DFT results

Task: estimate the DFT (PBE) result for CoSi in Fm-3m.
Answer: density of states within about 0.2 eV of the Fermi level 0.713 states/eV per atom and mean Fermi velocity 4.521 10⁵ m/s

Task: estimate the WC result for Ga<sub>2</sub>AsSb in P3m1.
Answer: volume 26.2 Å³ per atom

Experimentally, KO4I (I41/a) has a volume of 17.49 Å³/atom (diffraction).
Q: What does DFT (PBE) give for KO<sub>4</sub>I in F-43m?
A: The volume is 25.0 Å³ per atom.

Task: estimate the DFT (PBEsol) result for cubic Li<sub>3</sub>Bi.
Answer: bulk modulus 30 GPa

Task: estimate the PET-MAD-S 1.6 (machine-learned potential) result for SnCuPF in P4/mmm.
Answer: volume 17.4 Å³ per atom

Q: What does DFT (PBE) give for YGa<sub>6</sub>InN<sub>8</sub> in C2/m (at 12 GPa)?
A: The lattice constant a is 9.554 Å, the lattice constant b is 4.459 Å, the lattice constant c is 8.776 Å, the density is 7.341 g/cm³, the mean distance to the nearest neighbour is 2.069 Å and the mean distance from the Ga site to its 6 nearest neighbours is 2.168 Å.

Q: What does DFT (PBEsol) give for InGa<sub>3</sub>O<sub>6</sub> in Cm?
A: The density is 6.087 g/cm³, the mean distance to the nearest neighbour is 1.889 Å, the lattice constant a is 12.60 Å, the lattice constant b is 3.141 Å, the lattice constant c is 5.942 Å and the β of the conventional cell is 103.0 °.

Task: estimate the DFT (PBEsol) result for CdMg4O5 in I-4m2 (+1.6% biaxial strain in the (001) plane, other dimensions held).
Answer: mean electron effective mass 0.33 electron masses

Experimentally, Cs2LiYCl6 (Fm-3m) has a volume of 28.82 Å³/atom (diffraction).
Task: estimate the DFT (PBEsol) result for elpasolite Cs<sub>2</sub>LiYCl<sub>6</sub> in Fm-3m.
Answer: volume 27.8 Å³ per atom

Task: estimate the DFT (PBE) result for ZnTiPt<sub>2</sub> in Fm-3m.
Answer: volume 15.3 Å³ per atom

Task: estimate the DFT (PBE) result for HfSiC<sub>2</sub> in P6<sub>3</sub>mc.
Answer: hole mass (harmonic mean over directions) 0.420 m_e

In experiments on Sb2O3 (Pccn), the optical gap is 3.3 eV (orthorhombic).
Q: What does HSE06@PBE give for Sb2O3 in Pccn?
A: The calculated band gap is 2.80 eV.

Task: estimate the GFN1-xTB (tight binding) result for W2SSe3 in Pmn21 (-2.25% biaxial strain in the (001) plane).
Answer: calculated smallest direct gap 1.374 eV

Q: What does DFT (PBE) give for cubic LaH<sub>2</sub> (uniaxial strain ε = +1.5% along [001])?
A: The density of states within about 0.2 eV of the Fermi level is 0.316 states/eV per atom, the mean Fermi velocity is 5.148 10⁵ m/s, the energy relative to the unstrained cell is 0.557 meV/atom and the uniaxial stress, positive in tension is 0.790 GPa.

Q: What does r2SCAN meta-GGA give for HgZn<sub>3</sub>S<sub>4</sub> in P3m1?
A: The mean electron effective mass is 0.15 electron masses.

As measured, Ti3AlN (Pm-3m) has a = 4.11 Å (cubic antiperovskite).
Q: What does DFT (PBE) give for perovskite Ti<sub>3</sub>AlN?
A: The lattice constant a is 4.128 Å, the density is 4.358 g/cm³, the mean distance to the nearest neighbour is 2.235 Å, the shortest distance from Al to its first shell of neighbours is 2.919 Å and the longest distance from Al to its first shell of neighbours is 2.919 Å.

Task: estimate the DFT (PBEsol) result for InGaSn<sub>2</sub>O<sub>6</sub> in R3.
Answer: hole mass (harmonic mean over directions) 1.856 m_e

Task: estimate the r2SCAN meta-GGA result for naquite (FeSi) (under biaxial strain of -2% in the (111) plane).
Answer: volume 10.4 Å³ per atom

Task: estimate the DFT (PBEsol) result for NaLiB2Cl8 in Amm2 (remark: doubtful).
Answer: hole mass (harmonic mean over directions) 2.598 m_e

Q: What does PBE+U give for BaPbTi<sub>2</sub>O<sub>6</sub> in P4/mmm (in the unit cell of BaPbZr<sub>2</sub>O<sub>6</sub>) (remark: doubtful)?
A: The mean electron effective mass is 0.84 electron masses.

Experimentally, HfTe5 (Cmcm) has a volume of 32.95 Å³/atom (diffraction).
Task: estimate the PBE+D3(BJ) result for HfTe<sub>5</sub> in Cmcm.
Answer: volume 31.7 Å³ per atom

Q: What does PET-OMat-S+D3(BJ) (machine-learned potential) give for a sheet of HfNI (+2% biaxial strain in its plane)?
A: The energy relative to the unstrained cell is 10.74 meV/atom and the mean in-plane stress, positive in tension is 4.181 N/m.

Task: estimate the r2SCAN meta-GGA result for Sn2Ge2SeS2Te in P1 (remark: doubtful: it includes the strain energy of another functional's geometry).
Answer: energy relative to the Pm order with 67% unlike pairs 3.586 meV/atom

Task: estimate the HSEsol result for an isolated sheet of Sn<sub>2</sub>Ge<sub>2</sub>SSe<sub>3</sub> (under an in-plane biaxial strain of +1%) (remark: doubtful).
Answer: ionization potential 4.62 eV